Computed values

At the DFT-r2SCAN level, W2CoPt (space group I4/mmm) shows a Néel temperature of 142 K.
At the DFT-r2SCAN level, tetragonal MgNiO2 (space group P4/mmm) shows a Néel temperature of 444 K, a magnetic transition temperature from mean-field theory (MFT) of 607 K, a paramagnetic Curie–Weiss temperature of -588 K, a magnon bandwidth of 180 meV and a maximum magnon propagation speed of 64 km/s.
At the DFT-r2SCAN level, Zr2VPt (space group P4/mmm) shows a Néel temperature of 77 K, a magnetic transition temperature from mean-field theory (MFT) of 149 K, a paramagnetic Curie–Weiss temperature of 141 K and a magnon bandwidth of 81 meV.
According to DFT-r2SCAN, monoclinic Bi4FeS7 (space group C2/m) has a Néel temperature of 82 K.
According to DFT-r2SCAN, Li2MoO3 (space group C2/m) has a Néel temperature of 272 K.
At the DFT-r2SCAN level, orthorhombic MnSn2S3 (space group Pnma) shows a Néel temperature of 88 K.
According to DFT-r2SCAN, monoclinic Ca2RuIrO6 (space group C2/m) has a Néel temperature of 65 K.
At the DFT-r2SCAN level, tetragonal Sc2MoCr (space group P4mm) shows a Néel temperature of 309 K and a magnetic transition temperature from mean-field theory (MFT) of 470 K.
According to DFT-r2SCAN, Mn2GeS4 (space group Pnma) has a Néel temperature of 111 K, a magnetic transition temperature from mean-field theory (MFT) of 190 K, a paramagnetic Curie–Weiss temperature of -315 K, a magnon bandwidth of 29 meV, a maximum magnon propagation speed of 6.7 km/s and a slowest magnon speed of 2.9 km/s.
According to DFT-r2SCAN, orthorhombic SnIrO4 (space group Cmmm) has a Néel temperature of 85 K and a maximum magnon propagation speed of 18 km/s.
When BaMnO3 (R-3m) is measured, the Néel temperature is 230 K (roughly, from the magnetisation, on a polycrystal). According to DFT-r2SCAN, 15R-BaMnO3 (space group R-3m) has a Néel temperature of 166 K, a magnetic transition temperature from mean-field theory (MFT) of 405 K, a paramagnetic Curie–Weiss temperature of -406 K and a maximum magnon propagation speed of 23 km/s.
At the DFT-r2SCAN level, Sc5Rh (space group C2/m) shows a Néel temperature of 116 K, a magnetic transition temperature from mean-field theory (MFT) of 231 K and a paramagnetic Curie–Weiss temperature of 145 K.
According to DFT-r2SCAN, VSnSb (space group Fmmm) (remark: The state that began with all its spins parallel has moments of quite other sizes, and lies 156 meV per spin above this order in r2SCAN, which is far less than in the model. So its spins don't follow the model, and none of these values can be relied on) has a Néel temperature of 1310 K, a magnetic transition temperature from mean-field theory (MFT) of 1740 K, a paramagnetic Curie–Weiss temperature of -684 K, a magnon bandwidth of 633 meV, a maximum magnon propagation speed of 200 km/s and a slowest magnon speed of 160 km/s.
According to DFT-r2SCAN, TaSe2 (space group Fmm2) has a Néel temperature of 99 K, a magnetic transition temperature from mean-field theory (MFT) of 249 K, a paramagnetic Curie–Weiss temperature of 93 K and a magnon bandwidth of 216 meV.
At the DFT-r2SCAN level, TaCoRu2 (space group P4/mmm) (remark: With all its spins parallel, the crystal lies 26 meV per spin above this order in r2SCAN, which is far less than in the model. So its spins don't follow the model, and none of these values can be relied on) shows a Néel temperature of 324 K, a magnetic transition temperature from mean-field theory (MFT) of 422 K, a paramagnetic Curie–Weiss temperature of 4.1 K, a maximum magnon propagation speed of 64 km/s and a slowest magnon speed of 51 km/s.
In experiments on Sr3Ir2O7 (phase not stated), the Néel temperature is 285 K (antiferromagnet, onset of weak ferromagnetism). According to DFT-r2SCAN, Sr3Ir2O7 (space group I4/mmm) has a Néel temperature of 136 K.